Calculations on substitutional gallium on the silicon site (site 2 of 5) in Si₅GeN₈ (space group Cc, monoclinic) (1 of 10 replaced) with DFT (LDA) yield a computed largest energy gap near the Fermi level of 4.201 eV and a computed E_gap (HOMO-LUMO) of 0.000 eV.
Calculations on substitutional bromine on the sulfur site (site 2 of 5) in mercury magnesium sulfide HgMg₄S₅ (space group Cm, monoclinic) (1 of 15 replaced) with DFT-HSE06 yield a computed largest energy gap near the Fermi level of 2.318 eV and a computed E_gap (HOMO-LUMO) of 0.000 eV.
With DFT-HSE06, we obtain for BiSb₃S₂Te₄ (space group Cm, monoclinic) a computed largest energy gap near the Fermi level of 0.697 eV and a computed E_gap (HOMO-LUMO) of 0.697 eV.
Calculations on Ta2O5 (space group Pmmn) with AM05 yield a computed largest energy gap near the Fermi level of 2.042 eV and a computed E_gap (HOMO-LUMO) of 2.042 eV. When Ta2O5 (phase not stated) is measured, the band gap is 4.0 eV (n-type).
With DFT-HSE06, we obtain for substitutional hafnium on the niobium site (site 1 of 2) in tantalum niobium bismuth oxide TaNb₂BiO₁₀ (space group Amm2, orthorhombic) (1 of 4 replaced) (remark: doubtful) a computed largest energy gap near the Fermi level of 1.343 eV.
With DFT-PBE, we obtain for a neutral vacancy on the tellurium sublattice (next to 2 Bi and 1 Sb) in a sheet of BiSbSeTe₂ (20 atoms per supercell) a computed largest energy gap near the Fermi level of 0.537 eV and a computed E_gap (HOMO-LUMO) of 0.537 eV.
With DFT-r2SCAN, we obtain for neutral silicon on the germanium site (site 1 of 6) in SiGe (space group Cm, monoclinic) (36 atoms per supercell) a computed largest energy gap near the Fermi level of 0.436 eV and a computed E_gap (HOMO-LUMO) of 0.436 eV. Experiment gives Si0.5Ge0.5 (alloy, amorphous) an optical gap of 1.43 eV (film, hydrogenated a-Si,Ge:H, about 50 at.% Ge, magnetron sputtered, Tauc plot).
Calculations on low-temperature Li₃AsO₄ with PBE+D3 yield a computed largest energy gap near the Fermi level of 4.610 eV and a computed E_gap (HOMO-LUMO) of 4.610 eV.
Calculations on a neutral vacancy on the hafnium sublattice in HfGeO₄ (space group Cmmm, orthorhombic) (48 atoms per supercell) with DFT-r2SCAN yield a computed largest energy gap near the Fermi level of 1.780 eV and a computed E_gap (HOMO-LUMO) of 0.000 eV.
Calculations on ZrGeO₄ (space group F222, orthorhombic) (with +1.5% equibiaxial strain parallel to (110) in the ordered crystal's frame) with DFT-r2SCAN yield a computed largest energy gap near the Fermi level of 3.841 eV and a computed E_gap (HOMO-LUMO) of 3.841 eV.
With DFT-PBE, we obtain for La2Sn2O7 (space group Fd-3m) a computed largest energy gap near the Fermi level of 2.889 eV and a computed E_gap (HOMO-LUMO) of 2.889 eV. Experimentally, La2Sn2O7 (Fd-3m) has an optical gap of 3.93 eV (cubic, hydrothermal powder, 13 nm crystallites, from absorption edge, UV-vis diffuse reflectance).
With B3LYP, we obtain for substitutional phosphorus on the oxygen site (site 1 of 3) in potassium lanthanum titanium oxide KLaTi₂O₆ (space group Amm2, orthorhombic) (dopant: P, 8.33%) a computed largest energy gap near the Fermi level of 0.424 eV and a computed E_gap (HOMO-LUMO) of 0.000 eV.
Calculations on cubic SrTiO3 (space group Pm-3m) with LDA+U yield a computed largest energy gap near the Fermi level of 2.079 eV and a computed E_gap (HOMO-LUMO) of 2.079 eV. When it is measured, the band gap is 3.2 eV (cubic perovskite).
With HSE06@PBE, we obtain for the tungsten molybdenum selenide WMoSe₄ (space group Pmmn, orthorhombic) a computed largest energy gap near the Fermi level of 1.349 eV and a computed E_gap (HOMO-LUMO) of 1.349 eV. In experiments on Mo0.5W0.5Se2 (monolayer, P63/mmc), the optical gap is 1.57 eV (monolayer, 300 K, photoluminescence).
With DFT-HSE06, we obtain for the indium aluminum nitride In₂AlN₃ (space group P3m1, trigonal) a computed largest energy gap near the Fermi level of 1.310 eV and a computed E_gap (HOMO-LUMO) of 1.310 eV.
Calculations on substitutional sulfur on the nitrogen site in Al₆C₃N₂ (space group R3̄m, rhombohedral) (1 of 6 replaced) with DFT-PBEsol (remark: doubtful) yield a computed largest energy gap near the Fermi level of 0.285 eV.